Computed values

With DFT (PBEsol), we obtain for In$_2$B$_2$Al$_3$P$_7$ (R3m, #160) a mean atomic volume of 19 Å^3/atom. With HSE06+D3(BJ), we obtain for O (Cmcm, #63) (starting from the Cmcm structure) (remark: doubtful: it relaxed to a cell whose proportions differ from the given one's by over 8%) a mean atomic volume of 13 Å^3/atom. Calculations on RhIrMoW (Pmmm, #47) with PET-OMat-S (machine-learned potential) yield a mean atomic volume of 15 Å^3/atom. Calculations on NbMoSe4 (P-3m1) with DFT (LDA) yield a mean atomic volume of 20 Å^3/atom. With EAM (force field), we obtain for tetrataenite (FeNi) a mean atomic volume of 10 Å^3/atom. As measured, it has a volume of 11.49 Å³/atom (diffraction). With hybrid DFT (HSE06), we obtain for MoMgN$_2$ (P6$_3$/mmc, #194) a mean atomic volume of 10 Å^3/atom. Experimentally, MoMgN2 (P63/mmc) has a volume of 9.68 Å³/atom (298 K, diffraction). With DFT (r2SCAN), we obtain for Ir4PtNi (Pm) a mean atomic volume of 14 Å^3/atom. With DFT (r2SCAN), we obtain for Cd$_2$CaS$_3$ (C2/m, #12) a mean atomic volume of 21 Å^3/atom. Calculations on ordered AlP$_{0.4}$As$_{0.2}$Sb$_{0.4}$ (Cc, #9) with DFT (r2SCAN) yield a mean atomic volume of 24 Å^3/atom. With DFT (r2SCAN), we obtain for Ga$_5$Ni$_2$Sr (Immm, #71) a mean atomic volume of 17 Å^3/atom. Calculations on YP (Cmcm, #63) with SCAN yield a mean atomic volume of 22 Å^3/atom. Experiment gives YP (Fm-3m) a volume of 22.69 Å³/atom (diffraction). With DFT (PBEsol), we obtain for TlAuPd$_2$ (Fm$\bar{3}$m, #225) a mean atomic volume of 17 Å^3/atom. With rev-vdW-DF2, we obtain for Zr$_3$Te$_4$ (R$\bar{3}$m, #166) a mean atomic volume of 27 Å^3/atom. With DFT (r2SCAN), we obtain for InCuPdZr (P4$_2$/mmc, #131) a mean atomic volume of 17 Å^3/atom. With PET-OMat-S+D3(BJ) (machine-learned potential), we obtain for C$_2$H$_2$N$_4$O$_{12}$ (P2$_1$/c, #14) (ε$_{biax}$ = -1.2% in the (010) plane) a mean atomic volume of 12 Å^3/atom. Experiment gives unstrained C2H2N4O12 (P21/c) a volume of 11.43 Å³/atom (173 K, diffraction). With DFT (PBEsol), we obtain for Al$_3$Rh$_4$Mg (Cmmm, #65) (ε$_{biax}$ = +1.5% in the (001) plane) a mean atomic volume of 14 Å^3/atom. Calculations on C$_8$H$_{26}$In$_2$N$_4$ (P$\bar{1}$, #2) with r2SCAN+D3(BJ) yield a mean atomic volume of 9 Å^3/atom. With DFT (LDA), we obtain for In$_2$GaFe$_3$ (P4/mmm, #123) (remark: doubtful: it relaxed to a cell whose proportions differ from the given one's by over 8%) a mean atomic volume of 13 Å^3/atom. With PET-OMat-S (machine-learned potential), we obtain for Ba4Mg4AlGa3 (I4mm) a mean atomic volume of 31 Å^3/atom. With hybrid DFT (HSE06), we obtain for NbS (P-6m2) (-0.75% uniaxial strain along [1-100]) a mean atomic volume of 15 Å^3/atom. Measurements on unstrained NbS (P-6m2) find a volume of 15.55 Å³/atom (diffraction). With PET-OMAD-S (machine-learned potential), we obtain for Sn6GeSi3 (R3m) (+3% biaxial strain in the (0001) plane) a mean atomic volume of 30 Å^3/atom. Calculations on NiZr$_3$Ge$_2$Si$_2$ (Pmm2, #25) with PET-OMat-S (machine-learned potential) yield a mean atomic volume of 17 Å^3/atom. Calculations on NpBr$_3$ (P6$_3$/m, #176) with HISS yield a mean atomic volume of 30 Å^3/atom. Experimentally, it has a volume of 29.73 Å³/atom (diffraction). With DFT (r2SCAN), we obtain for SnCdAg$_2$S$_2$Se$_2$ (P1, #1) a mean atomic volume of 27 Å^3/atom.